First-principles data

At the HSE06+D3(BJ)-ATM level, MgP2TiTe6 (C2) (remark: not the ground state) shows a largest on-site spin moment of 1.281 μB.
At the PBE+U level, Ni1 Se1 (#166) shows a largest on-site spin moment of 1.514 μB.
According to PBE, kieserite-type H2CoSeO5 has a largest on-site spin moment of 2.552 μB.
According to LDA+U, Mn1 O8 Sn1 Ta2 (#12) (FM) has a largest on-site spin moment of 4.470 μB.
According to vdW-DF, ZrVS4 (P-6m2) has a largest on-site spin moment of 1.144 μB.
At the LDA+U level, F4 K1 Na1 Ni1 (#107) shows a largest on-site spin moment of 1.752 μB.
At the r2SCAN+rVV10 level, gaspéite (NiCO3) (FM) shows a largest on-site spin moment of 1.705 μB. Experiment gives NiCO3 (R-3c) an ordered moment of 1.9 μB (for Ni, at 4.5 K, by neutron diffraction, on a powder).
At the PBEsol+U level, Al1 F5 Ni1 (#12) ((001) plane strained biaxially by +1.6%) shows a largest on-site spin moment of 1.815 μB, an energy difference ΔE with respect to the unstrained lattice of 5.136 meV per atom and an average in-plane stress (σ_xx + σ_yy)/2 (tensile > 0) of 4.304 GPa.